Simulation summary

Calculations on La2VGe6 [C2/m] with DFT-PBE yield a largest local spin magnetic moment μ_spin of 1.270 μ_B.
With PBE+D3(BJ), we obtain for ordered Ge0.5Si0.5O2 [Cmmm] a volume of 9 Å3/atom.
Calculations on V4CN3 [Pm-3m] (-2.4% [001] uniaxial strain) with DFT (r2SCAN) (remark: doubtful) yield a strain energy E_s of 11.72 meV atom⁻¹.
Calculations on AlGa5As6 [R3] (+2.4% biaxial strain parallel to (0001)) with DFT (r2SCAN) yield a volume of 24 Å3/atom.
Calculations on Li2MnFeO4 [I-4m2] (-1% uniaxial strain along [110]) with DFT-PBE yield a volume of 9 Å3/atom.
With PBE+D3(BJ), we obtain for Sn3S5Se [Cm] (+0.75% shear strain between [100] and [010]) an average nearest-neighbor distance of 2.590 Å, a min. Sn–1NN distance of 2.564 Å and a distance from Sn to its farthest first-shell neighbor of 2.701 Å.
With DFT-PBEsol, we obtain for a 2D form of ordered W0.5Mo0.5S2 (biaxial in-plane strain ε = +2%) a strain energy E_s of 11.69 meV atom⁻¹ and a mean normal membrane stress (tension positive) of 3.317 N/m.
With DFT-PBE, we obtain for TiHfPb2O6 [I4/m] (+3% strain along [100], no Poisson relaxation) a strain energy E_s of 8.570 meV atom⁻¹ and a σ (uniaxial, tension positive) of 7.028 GPa.
With PBE+U, we obtain for NiK2O2 [I4/mmm] (-3% biaxial strain parallel to (001)) a volume of 20 Å3/atom. As measured, unstrained NiK2O2 (I4/mmm) has a volume of 20.06 Å³/atom (diffraction).
With DFT (r2SCAN), we obtain for InAgRb2Cl6 double perovskite a calculated density of 3.574 g/cm³, an average nearest-neighbor distance of 2.771 Å, a unit-cell parameter a of 10.41 Å and an avg. NN distance at the In site (6 neighbors) of 2.525 Å.
Calculations on FeSi-type OsSi [P213] (+2% biaxial strain in the (111) plane, other dimensions held) with DFT (r2SCAN) yield a computed E_gap of 0.6 eV. When unstrained OsSi (cubic, P213) is measured, the band gap is 0.34 eV.
With DFT-PBEsol, we obtain for ZrNiO3 [R3c] a volume of 11 Å3/atom.
With DFT-PBE, we obtain for AuInO [Cmme] a unit-cell parameter a of 6.406 Å, a length of lattice vector b of 8.476 Å, a lattice constant c of 4.772 Å, a calculated density of 8.404 g/cm³, an average nearest-neighbor distance of 2.156 Å and a min. In–1NN distance of 2.403 Å.
With LAK, we obtain for Al6WTi [C2/m] (remark: doubtful: it includes the strain energy of another functional's geometry) a formation energy of -0.3 eV per atom.
Calculations on AZTS (Ag2ZnSnS4) [I-42m] (+1.5% biaxial strain parallel to (110)) with DFT-PBE yield a computed E_gap of 0.2 eV.
Calculations on a 2D form of molybdenum(IV) telluride (MoTe2) with DFT (r2SCAN) yield an ionization potential (IP) of 5.1 eV.
With DFT (LDA), we obtain for TiCu [P-6m2] (remark: doubtful: it includes the strain energy of another functional's geometry) a formation energy of 0.1 eV per atom. As measured, TiCu (P4/nmm) has a formation enthalpy of -22.2 kJ/mol (powder, calorimetry).
Calculations on orthorhombic perovskite barium metatitanate (+0.75% [001] uniaxial strain) with DFT (LDA) yield a strain energy E_s of 0.491 meV atom⁻¹ and a σ (uniaxial, tension positive) of 1.693 GPa.
Calculations on Al2NP [R3m] (-3% [1-100] uniaxial strain) with DFT-PBEsol yield a unit-cell parameter a of 3.380 Å, a lattice constant c of 17.51 Å, a calculated density of 2.789 g/cm³, an average nearest-neighbor distance of 2.014 Å, a min. P–1NN distance of 2.245 Å and a distance from P to its farthest first-shell neighbor of 2.342 Å.
With DFT-PBE, we obtain for AuNiW [P6_3/mmc] a largest local spin magnetic moment μ_spin of 0.000 μ_B.
With PET-OMat-S (machine-learned potential), we obtain for W7Ta [P2/m] (-2.25% strain along [001], no Poisson relaxation) a strain energy E_s of 12.37 meV atom⁻¹ and a σ (uniaxial, tension positive) of -11.04 GPa.
Calculations on Au3Rb3Sb2 [R-3m] with RPBE yield a hole effective mass (harmonic mean over directions) of 0.522 m_e.
Calculations on hafnium(IV) chloride (HfCl4) [P2/c] (-1% [100] uniaxial strain) with PBE+D3(BJ) yield a distance from Cl to its farthest first-shell neighbor of 2.648 Å and a mean transverse normal strain of 0.288 %.
With PBE+D3, we obtain for matlockite-type BaFI [P4/nmm] (+0.8% uniaxial strain along [100]) a computed lowest direct band-gap energy E_dir of 3.895 eV.